DFT results

crystal; space group; method; result; expt.
C2H7FeO8P; P21/c; r²SCAN+U+rVV10; "largest spin magnetic moment in an atom-centered sphere 3.48 Bohr magnetons; average spin splitting in the highest 1 eV of occupied states 0.000 eV; splitting between spin-up and spin-down bands averaged over the bottom 1 eV of empty states 0.004 eV; E(best non-AM order) − E(best AM order) 0.0 meV per magnetic atom"; -
CoNb2S4; Pnnm; DFT-r2SCAN; "largest spin magnetic moment in an atom-centered sphere 2.04 Bohr magnetons; E(best non-AM order) − E(best AM order) -71 meV per magnetic atom"; -
AuCu3-type UGe3; -; DFT-r2SCAN; largest spin magnetic moment in an atom-centered sphere 1.79 Bohr magnetons; -
ZnRu3La2; R-3m, #166; DFT-r2SCAN; largest spin magnetic moment in an atom-centered sphere 0.78 Bohr magnetons; -
Ti2RhTe4; C2/m, #12; DFT-r2SCAN; largest spin magnetic moment in an atom-centered sphere 0.72 Bohr magnetons; -
YRhF7; P21/c; DFT-r2SCAN; "largest spin magnetic moment in an atom-centered sphere 0.56 Bohr magnetons; E(best non-AM order) − E(best AM order) -3.4 meV per magnetic atom"; -
Ga4CoTi5; P4/mmm, #123; DFT-r2SCAN; largest spin magnetic moment in an atom-centered sphere 1.18 Bohr magnetons; -
ZnRuCo2N; P4/mmm, #123; DFT-r2SCAN; "largest spin magnetic moment in an atom-centered sphere 1.29 Bohr magnetons; E(best non-AM order) − E(best AM order) -170 meV per magnetic atom"; -
PtFe2Sc8; C2/m, #12; DFT-r2SCAN; largest spin magnetic moment in an atom-centered sphere 1.94 Bohr magnetons; -
LaBi3Cr4O12; Pm; r²SCAN+U; "largest spin magnetic moment in an atom-centered sphere 2.40 Bohr magnetons; average spin splitting in the highest 1 eV of occupied states 0.033 eV; splitting between spin-up and spin-down bands averaged over the bottom 1 eV of empty states 0.021 eV; E(best non-AM order) − E(best AM order) 2.6 meV per magnetic atom"; -
CoBa2O4; Cmcm, #63; r²SCAN+U; largest spin magnetic moment in an atom-centered sphere 2.92 Bohr magnetons; CoBa2O4 (P21/c): ordered moment = 2.69 μB (for Co, at 5 K, by neutron diffraction, on a single crystal)
BaCuTe2O6; C2/c, #15; r²SCAN+U; "largest spin magnetic moment in an atom-centered sphere 0.68 Bohr magnetons; E(best non-AM order) − E(best AM order) -3.0 meV per magnetic atom"; -